Simulation summary

Measurements on BaO (Fm-3m) find a shear modulus of 35.4 GPa, a C11 of 121 GPa (rocksalt), a C12 of 50 GPa, a C44 of 33.7 GPa (experimental value quoted from Madelung's handbook) and a Poisson's ratio of 0.297 (isotropic average of measured elastic constants). We ran SevenNet-0 (machine-learned potential) on NaCl-type BaO and found that its shear modulus (VRH average) is 31.32 GPa, its E_Hill is 81.62 GPa, its elastic constant C11 is 110.9 GPa, its elastic constant C12 is 48.07 GPa, its elastic constant C44 is 31.25 GPa and its VRH Poisson's ratio is 0.303.

We ran PET-OMAD-S (machine-learned potential) on WTi2VC4 (space group R3m, #160) and found that its shear modulus (VRH average) is 159.3 GPa, its E_Hill is 401.2 GPa, its elastic constant C11 is 484.5 GPa, its elastic constant C12 is 152.6 GPa, its elastic constant C13 is 195.9 GPa and its elastic constant C33 is 439.6 GPa.